Computed values

[PBE0@PBE] cubic BaZrO3 (Pm-3m): calculated bandgap = 5.7 eV; vs measured: band gap = 5.3 eV (cubic perovskite)
[r²SCAN] GeTiO₄ (No. 115): calculated bandgap = 2.6 eV
[GLLB-SC] Zn₅S₂Se₂Te (No. 44): calculated bandgap = 1.7 eV
[LDA] CrHfC2 (R-3m) (remark: doubtful): calculated bandgap = 0.0 eV
[HSE06] rhombohedral perovskite lanthanum manganese oxide: calculated bandgap = 0.0 eV; vs measured: LaMnO3 (orthorhombic perovskite, Pnma): band gap = 1.3 eV
[HSEsol] GeSb2Se4, sheet, -2% uniaxial strain in its plane, at right angles to a shortest lattice vector: calculated bandgap = 0.3 eV
[PBE0] SnZnPb₄Te₆ (No. 164): calculated bandgap = 1.1 eV
[GW (G0W0@LDA)] PtHfS₄ (No. 10), biaxially strained by +2.4% in the (100) plane: calculated bandgap = 1.3 eV